Calculated properties

At the r2SCAN+SOC level, Ti₃Au₃Zn₃Al₂Ga [P-1] (P-1-type order, 44% pairs of dissimilar atoms) shows a computed band gap of 0.00 eV.
According to r2SCAN, In₂Ga₃As₂Bi₃ [Imm2] (-0.75% (001) biaxial strain) has a density of states within about 0.2 eV of the Fermi level of 0.066 states/eV per atom, an energy relative to the unstrained cell of 0.864 meV/atom and a mean in-plane stress, positive in tension of -0.551 GPa.
According to optPBE-vdW, Ni4Sn3Sb [C2/c] has a density of states within about 0.4 eV of the Fermi level of 0.479 states/eV per atom.
At the r2SCAN level, InSbH6 [Fm-3m] shows an energy of formation of 0.38 eV per atom.
According to PBEsol, Rh8Cu [I4/mmm] has a volume of 13.3 Å³ per atom.
According to r2SCAN, Ti₃Cu₄ [I4/mmm] (-1.2% (001) biaxial strain) has a volume of 13.6 Å³ per atom. Experimentally, unstrained Ti3Cu4 (I4/mmm) has a volume of 13.86 Å³/atom (diffraction).
At the EAM (force field) level, Pt₇Ni [Fm-3m] shows a shear modulus (Hill average) of 73.69 GPa, a Young's modulus (Hill average) of 203.3 GPa, an elastic constant C11 of 349.9 GPa, an elastic constant C12 of 247.6 GPa, an elastic constant C44 of 94.15 GPa and a Poisson's ratio (Hill average) of 0.380.
At the PBEsol+D3(BJ) level, C10H6Cl2N2S2 [P-1] (at 1 GPa) shows a mean electron mass of 0.74 electron masses.
According to PBEsol, Al₂S₃ [I4₁md] (lattice fixed to that of Al₂Se₃) (remark: doubtful) has a hole mass (harmonic mean over directions) of 1.153 m_e.
At the RPA@r2SCAN level, V₃SnGe₅ [C2] shows an energy of formation of -0.10 eV per atom.
According to HSE06+D3, LuHI₂ [P6₃/mmc] (+1.6% [11-20] uniaxial strain) has a computed smallest direct gap of 4.052 eV and an energy relative to the unstrained cell of 1.475 meV/atom.
According to r2SCAN+D3(BJ), C12H10Cl2HgN2O4 [P-1] (-3% biaxial strain in the (001) plane) has a mean electron mass of 4.42 electron masses.
According to r2SCAN+D4, C2H6Zn [P21/c] (at 3 GPa) has a computed band gap of 4.41 eV.
At the WC level, an ultrathin sheet of InGaSSe (biaxial strain ε∥ = -0.75%) shows an electron affinity of 3.60 eV.
According to LDA, Al₂Au₂Sn [P3m1] has a density of states within about 0.2 eV of the Fermi level of 0.373 states/eV per atom.
According to PBEsol, Ti₆ZnGa [Pm-3] has a density of states within about 0.2 eV of the Fermi level of 0.807 states/eV per atom.